Computed values

Formula & Symmetry & System & Method & Remark & Result & lab value \\
\hline
SbSeCl & C2/m & - & TASK & - & computed Eg (direct) 2.308 eV & - \\
Ru3WO8 & Immm, #71 & - & BLYP & - & DOS within ~0.4 eV of EF 0.491 states/eV per atom & - \\
HfZr2N & C2, #5 & -1% [100] uniaxial strain & DFT-HSE06 & - & cell volume per atom 17.8 Å3/atom & - \\
La3Zn2 & I4/mmm, #139 & - & r2SCAN+SOC & - & DOS within ~0.4 eV of EF 0.992 states/eV per atom & - \\
TiFe & Cmmm, #65 & - & DFT-PBEsol & without LO-TO splitting & ω_max(Γ) 318 cm⁻¹ & - \\
α-CdSO4 & Pmn21 & - & DD-r2SCANH & - & computed bandgap energy 7.34 eV & - \\
RbBiS2 & R3m, #160 & - & DFT-r2SCAN & - & mass per unit volume 5.136 g/cm³; average nearest-neighbor distance ⟨dNN⟩ 2.973 Å; lattice parameter a 4.138 Å; c lattice constant 23.45 Å; ⟨d⟩ from the Rb site to its 6 NNs 3.343 Å & - \\
In3AlP3Sb & Pmm2, #25 & (100)-plane biaxial strain: +2% & r2SCAN50 & - & cell volume per atom 26.4 Å3/atom & - \\
YZn6Sb & P4/mmm, #123 & - & DFT-PBEsol & - & DOS within ~0.2 eV of EF 0.452 states/eV per atom & - \\
NaCuS & P6_3/mmc, #194 & - & PET-OMAD-S (machine-learned potential) & - & cell volume per atom 17.7 Å3/atom & - \\
GaAl2PAs2 & P3m1 & - & DFT-PBEsol & - & computed bandgap energy 1.17 eV & - \\
W2Co3Cu & R-3m, #166 & - & DFT-r2SCAN & doubtful: the cells may be in different spin or electronic states, so their differences needn't come from the stated change & bulk modulus B0 253 GPa & - \\
ZnSiS3 & R-3, #148 & - & r2SCAN+D3(BJ) & without LO-TO splitting & ω_max(Γ) 483 cm⁻¹ & - \\
Ag3SeF & R3, #146 & at the lattice parameters of Ag3SF & DFT-r2SCAN & - & lowest ω_opt(Γ) (< 0 if imaginary) 50.10 cm⁻¹ & - \\
ZnAg & P-3m1, #164 & - & DFT-PBEsol & - & ρ(300 K) 5.1 μΩ-cm & ZnAg (phase not stated): resistivity = 6.2 μΩ cm (298 K) \\
AlN & Fm-3m & +3.6% shear strain between [110] and [001] & DFT-r2SCAN & - & computed Eg (direct) 6.313 eV & AlN (F-43m): smallest direct gap = 5.93 eV (film, spectroscopic ellipsometry) \\